| formula | symmetry | case | measured | theory | remark | result |
|---|---|---|---|---|---|---|
| intermetallic Zr2CuRh | Cmmm | periodic 2/2 multilayer | - | BEEF-vdW | doubtful | density of states within about 0.4 eV of the Fermi level 0.956 states/eV per atom; spin polarisation near the Fermi level -1.78 %; largest spin moment on one atom 0.170 μB |
| ZnInPO | Pmc21 | - | - | MACE-MPA-0 (machine-learned potential) | - | volume 18 Å³ per atom |
| LaZrScSi | C2/m | 2 + 2 superlattice | - | HSE06 hybrid DFT | - | density of states within about 0.4 eV of the Fermi level 0.879 states/eV per atom |
| ordered Y3Zn0.5Cd0.5N | Pmma | periodic 2/2 multilayer | - | WC | doubtful: it includes the strain energy of another functional's geometry | energy of formation -0.9 eV per atom |
| VCoIrSi3 (vanadium cobalt iridium silicide) | R3m | periodic 2/2 multilayer | - | mBEEF | - | computed band gap 0.0 eV |
| cubic potassium tantalate | - | - | volume 12.69 Å³/atom (298 K, diffraction) | SCAN | - | volume 13 Å³ per atom |
| SrY2Se2S2 | P2/m | 3 + 3 superlattice | - | r2SCAN meta-GGA | - | volume 29 Å³ per atom |
| Ge4SSe3 | Pm | - | - | r2SCAN+rVV10 | - | hole mass (harmonic mean over directions) 1.173 m_e |
| MgAuB4 (magnesium gold boride) | P6/mmm | periodic 1/1 multilayer | - | r2SCAN meta-GGA | doubtful | lattice constant c 7.286 Å; mean distance from Au to its 12 nearest neighbours 2.646 Å |
| ordered Ba0.5Sr0.5Ag2Pd | Amm2 | periodic 1/1 multilayer | - | r2SCAN meta-GGA | - | density 7.738 g/cm³; mean distance to the nearest neighbour 2.826 Å; lattice constant a 7.748 Å; lattice constant b 4.539 Å; lattice constant c 10.61 Å; mean distance from Ba to its 13 nearest neighbours 3.404 Å |
| intermetallic VMoNi4 | Pmmn | periodic 2/2 multilayer | - | DFT-LDA | - | density of states within about 0.4 eV of the Fermi level 0.788 states/eV per atom |
| CaAsH | R3m | - | - | SCAN+rVV10 | - | energy of formation -0.8 eV per atom |
| La2Y2PTeSe2 | Pm | periodic 1/1 multilayer | - | MACE-MPA-0 (machine-learned potential) | - | energy of formation -1.8 eV per atom |
| ordered TiSi0.5Ge0.5 | Pmc21 | periodic 1/1 multilayer | - | optB86b-vdW | - | computed band gap 0.0 eV |
| YBiO3 (yttrium bismuth oxide) | P3m1 | periodic 1/1 multilayer | - | BLYP | - | energy of formation -2.5 eV per atom |
| intermetallic MnCoFe2 | P4/mmm | periodic 3/3 multilayer | - | DFT (PBEsol) | - | net moment 1.9 μB per atom |